First-principles data

NaRhI4 (space group P2/c); r2SCAN+rVV10; density: 5.29 g/cm^3; energy relative to competing phases: 116 meV per atom; crystal binding energy relative to isolated atoms: 2.74 eV atom⁻¹
BaCu2O3 (space group P41212); DFT (r2SCAN); maximum magnetic moment on an individual atom: 0.55 μB; saturation magnetisation μ_0M_s: 0.00 T; lowest energy among non-FM spin configurations, referenced to FM: -63 meV per magnetic atom
SrWO4 (space group I-42m); DFT (r2SCAN); E_form: -2.78 eV atom⁻¹; vs experimental value: SrWO4 (I41/a): formation enthalpy -1639 kJ/mol, or -2.832 eV/atom (298 K, Barin's thermochemical tables)
LiV2HO2 (space group P-3m1); DFT (r2SCAN); cell volume per atom: 7.9 Å³ per atom
TiNbCSe (space group Pnma); DFT (PBE); shear modulus μ: 107 GPa; elastic modulus: 267 GPa
FeVI (space group P-3m1); r2SCAN+rVV10; total magnetic moment per atom: 0.25 Bohr magnetons per atom
cubic perovskite LaGaO3; DFT (r2SCAN); density: 7.31 g/cm^3; crystal binding energy relative to isolated atoms: 5.98 eV atom⁻¹; vs experimental value: LaGaO3 (perovskite, Pnma): density 7.208 g/cm³ (from unit-cell volume)
Bi4GeTe7 (space group P-3m1); hybrid DFT (HSE06); calculated E_gap: 0.75 eV; vs experimental value: band gap 0.21 eV (powder, temperature dependence of resistivity in the intrinsic region)
PtSe2 (space group P21/c); r2SCAN+D4; calculated offset of the lowest direct gap above the band gap Eg in a free-standing single layer: 0.09 eV; ionisation energy of a free-standing layer: 5.68 eV; vacuum level offset ΔE_vac between the two sides of an isolated layer: 0.00 eV; calculated ΔEg (free-standing 1L − bulk): 0.48 eV; net magnetic moment per unit area of a freestanding monolayer: 0 μB per nm²
brown phase BaNd2CuO5; DFT (r2SCAN); E_form: -2.86 eV atom⁻¹
KCaF3 (space group R3c); DFT (r2SCAN); ε∞ (r2SCAN): 2.01
AgCuNiF6 (space group Pc); r2SCAN+U; density: 5.12 g/cm^3; energy relative to competing phases: 44 meV per atom; DOS(EF): 0.11 per eV per atom
Rb2Be2PtSe4 (space group C2/m); r2SCAN+rVV10; cell volume per atom: 23.7 Å³ per atom
sulvanite Cu3NbSe4 (space group P-43m); hybrid DFT (HSE06); calculated Eg (direct): 2.79 eV; density: 5.27 g/cm^3; energy relative to competing phases: -131 meV per atom; vs experimental value: smallest direct gap 2.45 eV (powder, optical absorption)
PbLuO2Br (space group Cmcm); r2SCAN+rVV10; density: 8.56 g/cm^3; energy relative to competing phases: 184 meV per atom; crystal binding energy relative to isolated atoms: 5.35 eV atom⁻¹
MgCr2Se4 (space group Fd-3m); DFT (r2SCAN); E_form: -1.03 eV atom⁻¹